- Sr2Ga3Ge in Pmm2: DFT (PBEsol) volume 24.5 Å³ per atom
- SnGe6Si in P3m1: DFT (PBEsol) volume 23.8 Å³ per atom
- MnC2N2SeS in Cm: r2SCAN+rVV10 (remark: not the ground state) volume 18.4 Å³ per atom
- C49 HfSi2 in Cmcm: SG4 volume 15.8 Å³ per atom; vs experiment: volume 16.23 Å³/atom (diffraction)
- BaAgIn2Ge in Imm2: r2SCAN meta-GGA (remark: doubtful: it relaxed to a cell whose proportions differ from the given one's by over 8%) volume 26.3 Å³ per atom
- B4AsSb3 in I-42m: PET-OMAD-S (machine-learned potential) volume 16.7 Å³ per atom
- γ-Mg2GeO4, under 6 GPa: PET-OMat-S (machine-learned potential) volume 10.0 Å³ per atom; vs experiment: Mg2GeO4 (Fd-3m) at ambient pressure: volume 10.01 Å³/atom (diffraction)
- diamond-cubic Ge in Fd-3m, at 2 GPa: Tersoff (force field) volume 22.1 Å³ per atom; vs experiment: Ge (Fd-3m) at ambient pressure: volume 22.63 Å³/atom (298 K, diffraction)